Calculations on Ba2AsVO6 in Amm2 with PBE (remark: doubtful: it includes the strain energy of another functional's geometry) yield a ΔHf of -2.36 eV per atom.

With PBEsol, we obtain for AgInCuSn in Pm a minimum first-shell distance around Ag of 2.667 Å and a largest Ag–ligand distance in the first coordination shell of 3.338 Å.

Calculations on Th2CoAu3 in #187 with r2SCAN+rVV10 yield a net spin moment of 0.23 μ_B/atom.

Calculations on Hg3SSeTe in #44 (constrained to the Pb3SSeTe lattice) with PBEsol (remark: doubtful) yield a DOS within ~0.2 eV of EF of 0.357 states/eV per atom.

With r2SCAN, we obtain for YSc2InN4 in R3m (+1.5% biaxial strain in the (0001) plane) a me* of 0.46 mₑ.

Calculations on NbRh3 in Pm-3m with vdW-DF-cx yield a bulk modulus of 282 GPa.

With PW91, we obtain for SnSi2 in #225 (under 3 GPa pressure) a DOS within ~0.2 eV of EF of 0.558 states/eV per atom and a mean Fermi velocity ⟨vF⟩ of 11.45 10⁵ m/s.

Calculations on MgZn4CdO6 in #156 (biaxially strained by +1.6% in the (0001) plane) with PBEsol yield a theoretical minimum direct energy gap of 0.363 eV.

Calculations on PdNiIn3 in #156 (under uniaxial strain of +1.5% in the [0001] direction, other dimensions fixed) with PBEsol (remark: doubtful) yield a strain energy per atom of 2.512 meV/atom.

With PBEsol, we obtain for GeSi2N4 in #9 (biaxially strained by -2.25% in the (001) plane) a unit cell dimension a of 6.391 Å, a unit-cell edge length b of 9.122 Å, a lattice parameter c of 5.695 Å, a mass density of 4.459 g/cm³, a mean nearest-neighbor separation of 1.737 Å and a minimum first-shell distance around Ge of 1.803 Å.

Calculations on GeBiSb3Te7 in #156 (biaxially strained by +3% in the (0001) plane) with HSE06@PBE (remark: doubtful: the step to a band edge, which was taken from another method's bands, may not hold here) yield a theoretical minimum direct energy gap of 0.220 eV.

Calculations on InGaAlP3 in #8 (under 4 GPa pressure) with PBE yield a unit cell dimension a of 13.03 Å, a unit-cell edge length b of 3.925 Å, a lattice parameter c of 5.566 Å, a mass density of 3.927 g/cm³, a mean nearest-neighbor separation of 2.371 Å and a minimum first-shell distance around Ga of 2.344 Å.

With r2SCAN+D3(BJ), we obtain for Se in Pmma (-3% biaxial strain in the (001) plane) (remark: doubtful) a strain energy per atom of 22.78 meV/atom.

Calculations on perovskite KZnF3 in Pm-3m with r2SCAN yield a me* of 0.46 mₑ.

With HSE06, we obtain for Pb2SSe in #156 (constrained to the Hg2SSe lattice) a theoretical VBM–CBM gap of 1.03 eV. As measured, unstrained PbS0.5Se0.5 (alloy, Fm-3m) has a band gap of 0.33 eV (300 K).

With PBEsol, we obtain for FePtNi6 in P4/mmm an average volume per atom of 11.1 Å3/atom.

Calculations on TaTiV2O8 in #8 with HSE06 yield a net spin moment of 0.25 μ_B/atom.

Calculations on fluorite MgF2 in #225 (uniaxial strain ε = -2% along [110]) with PBE (remark: without LO-TO splitting) yield a maximum zone-center phonon frequency (no LO-TO splitting) of 388 cm-1. In the lab, unstrained MgF2 (P42/mnm) shows a highest zone-centre phonon of 515 cm⁻¹ (polarized Raman scattering at room temperature).

Calculations on CaMg2Bi2 in P-3m1 with LDA yield a Hill-averaged shear modulus GH of 26.41 GPa, a VRH Young's modulus of 65.54 GPa, a second-order elastic constant C11 of 80.03 GPa, a second-order elastic constant C12 of 29.67 GPa and a second-order elastic constant C13 of 23.41 GPa.

With MACE-MPA-0+D3(BJ) (machine-learned potential), we obtain for NbVO5 in Pnma (+1.2% biaxial strain in the (001) plane) an average volume per atom of 17.3 Å3/atom.

With HSE06@PBE, we obtain for Ba2ZrPbO6 in #225 a theoretical VBM–CBM gap of 4.08 eV.

With MACE-MPA-0 (machine-learned potential), we obtain for LiCd7 in P-6m2 a ΔHf of -0.05 eV per atom.

With r2SCAN, we obtain for a two-dimensional crystal of WSe2 (uniaxial strain of +6% in the sheet plane, transverse to the shortest primitive vector) an electron work function of 5.07 eV.

Calculations on alpha-Hf (biaxially strained by -1.5% in the (10-10) plane) with PBE yield a lowest Γ-point phonon frequency excluding acoustic modes (imaginary reported as negative) of 80.69 cm-1.